First-principles data

r2SCAN+D3(BJ) run on CsCdTlF₄ (space group I4mm) finished: formation energy per atom = -2.46 eV/atom
LAK run on Al₂NP (space group P3m1), at 3 GPa (remark: doubtful: the gap is so narrow that the bands may be crossed or inverted) finished: calculated Eg (direct) = 0.143 eV
r2SCAN+D4 run on Ga₃AlPAs₃ (space group Pmm2), +0.5% biaxial strain in the (001) plane finished: lowest zone-centre optic mode frequency (negative when imaginary) = 77.49 cm⁻¹, mean clamped-ion dielectric constant = 10.04, isotropically averaged refractive index n(λ → ∞) = 3.169
HSE06 hybrid DFT run on Ga₂Al₂PAs₃ (space group Fmm2) finished: calculated Eg (direct) = 2.106 eV
CHGNet 0.3.0 (machine-learned potential) run on ZrVSi₂O₇ (space group C2) finished: bulk modulus K = 124 GPa
r2SCAN meta-GGA run on PdTeSe (space group P3m1) finished: resistivity–mean free path product in the basal plane = 15.10 10⁻¹⁶ Ω m², ρ × λ parallel to the c axis = 17.83 10⁻¹⁶ Ω m²
DFT (PBEsol) run on Mg₄RhNi (space group I422) finished: D(E) averaged from about 0.4 eV below to about 0.4 eV above EF = 0.474 states/eV per atom, G_Hill = 32.11 GPa, VRH-averaged elastic modulus E = 83.21 GPa, elastic stiffness constant C11 = 98.30 GPa, elastic stiffness constant C12 = 67.84 GPa, elastic stiffness constant C13 = 39.21 GPa
HSE06 hybrid DFT run on SrBiAsO₆ (space group P312), -2.4% biaxial strain in the (0001) plane finished: length of lattice vector a = 5.093 angstrom, length of lattice vector c = 5.512 angstrom, ρ = 6.269 g/cm³, average nearest-neighbor distance ⟨dNN⟩ = 1.933 angstrom, smallest first-neighbour distance of strontium = 2.528 angstrom, maximum first-shell bond length around strontium = 2.528 angstrom
MACE-MPA-0 (machine-learned potential) run on CsSnCl₃ (space group I4/mcm) finished: cell volume per atom = 35.3 Å³/atom; vs experimental value: CsSnCl3 (Pm-3m): volume 33.35 Å³/atom (diffraction)
PET-MAD-S 1.6 (machine-learned potential) run on ordered Hf₁.₇₅Ti₀.₂₅N (space group Imm2) finished: formation energy per atom = -1.37 eV/atom
r2SCAN meta-GGA run on A15 V₃Ge, +3.6% shear strain between [001] and [110] finished: D(E) averaged from about 0.2 eV below to about 0.2 eV above EF = 1.357 states/eV per atom, elastic strain energy = 2.431 meV atom⁻¹, τ = 1.921 GPa
HSE06 hybrid DFT run on Pb₃S₂Se (space group I4/mmm) finished: cell volume per atom = 27.5 Å³/atom
BLYP run on BaSrAgBi (space group F4̄3m), at 6 GPa finished: lowest zone-centre optic mode frequency (negative when imaginary) = 68.57 cm⁻¹
PET-OMAD-S (machine-learned potential) run on Ru₃IrGa₄ (space group Im3̄m) finished: formation energy per atom = -0.36 eV/atom
PET-MAD-S 1.6 (machine-learned potential) run on BaSr₃Ni₄Si₄ (space group I4mm) finished: cell volume per atom = 24.8 Å³/atom
r2SCAN meta-GGA run on ordered Hf₀.₅Ti₀.₅Se₃ (space group Pm), on the lattice of HfTiS6 finished: D(E) averaged from about 0.2 eV below to about 0.2 eV above EF = 0.163 states/eV per atom